First-principles data

Si7Ge (space group P-43m, cubic) | GFN1-xTB (tight binding) | average volume per atom: 22.3 Å3/atom
La2ScAlO6 (space group P4/mmm), at 2 GPa | MACE-MPA-0 (machine-learned potential) | average volume per atom: 12.2 Å3/atom
B1 HfN | vdW-DF-cx | average volume per atom: 11.5 Å3/atom [expt.: volume = 11.53 Å³/atom (diffraction)]
Pb3SnS4 (space group Cmmm) | DFT (PBE) | average volume per atom: 26.6 Å3/atom
Li3Ag (space group Fm-3m, cubic), ε_biax = +1.6% in the (001) plane | r2SCAN meta-GGA | average volume per atom: 16.9 Å3/atom
GaAlAsSb (space group P3m1, trigonal) | DFT (PBE) | average volume per atom: 27.0 Å3/atom
Ni3Sn2Bi2 (space group Cm, monoclinic) | DFT-LDA | average volume per atom: 18.4 Å3/atom
AlSb (space group F-43m, cubic) | DFT (PBEsol) | average volume per atom: 29.6 Å3/atom [expt.: volume = 28.86 Å³/atom (diffraction)]
Hf3Ge3N8 (space group R3, rhombohedral) | DFT (PBE) | average volume per atom: 13.6 Å3/atom
layered perovskite Sr2MoO4 (space group I4/mmm, tetragonal), under 6 GPa | PET-OMAD-S (machine-learned potential) | average volume per atom: 13.2 Å3/atom
TaNbCo6 (space group P4/mmm, tetragonal), +2.4% uniaxial deformation along [001] | DFT (PBE) | average volume per atom: 12.1 Å3/atom
BaSrZr2O6 (space group P4/mmm, tetragonal), ε_biax = +1.5% in the (001) plane | rigid-ion Morse (force field) | average volume per atom: 14.9 Å3/atom
WMoN2 (space group Pmc21, orthorhombic) | WC | average volume per atom: 10.0 Å3/atom
HfZr3N4 (space group P-3m1, trigonal), under 12 GPa | r2SCAN+rVV10 | average volume per atom: 11.4 Å3/atom
body-centered cubic Nb, ε_biax = -0.75% in the (001) plane | r2SCAN+SOC | average volume per atom: 17.9 Å3/atom [expt.: unstrained Nb (Im-3m): volume = 18.07 Å³/atom (diffraction)]
Cs2LiInCl6 (space group R-3m, rhombohedral) | PET-OMAD-S+D3(BJ) (machine-learned potential) | average volume per atom: 25.8 Å3/atom [expt.: volume = 28.02 Å³/atom (diffraction)]